Calculated properties

At the DFT (PBE) level, PbSiC2 (P3m1, No. 156) shows a calculated Eg^dir of 0.238 eV.
According to HSE06@PBE, Cs3TlCl6 (Fm-3m, No. 225) has a calculated Eg^dir of 4.127 eV.
According to AM05, lead zirconium oxide (Amm2, No. 38) has a calculated Eg^dir of 2.869 eV.
At the DFT (PBE) level, Cs2AuInCl6 (Pmn21, No. 31) shows a calculated Eg^dir of 0.937 eV.
According to HSE06@PBE, Mg2SnSiN4 (I-4, No. 82) (+2% biaxial strain parallel to (001)) has a calculated Eg^dir of 3.607 eV.
At the PBE+D3(BJ) level, 4H-cadmium(II) bromide shows a calculated Eg^dir of 2.808 eV. In experiments on CdBr2 (R-3m), the band gap is 4.5 eV.
At the HSE06@PBE level, ordered W0.5Mo0.5Se2 (P-6m2, No. 187) (+1% biaxial strain parallel to (0001)) shows a calculated Eg^dir of 1.856 eV. In the lab, unstrained W0.5Mo0.5Se2 (alloy, P63/mmc) shows a smallest direct gap of 1.6 eV (80 K, reflectance).
According to DFT-LDA, tin(IV) sulfide (I4/m, No. 87) (+1.5% uniaxial deformation along [001], cell otherwise fixed) (remark: doubtful: the gap is so narrow that the bands may be crossed or inverted) has a calculated Eg^dir of 0.047 eV. In the lab, unstrained SnS2 (P-3m1) shows a smallest direct gap of 2.88 eV (optical measurement).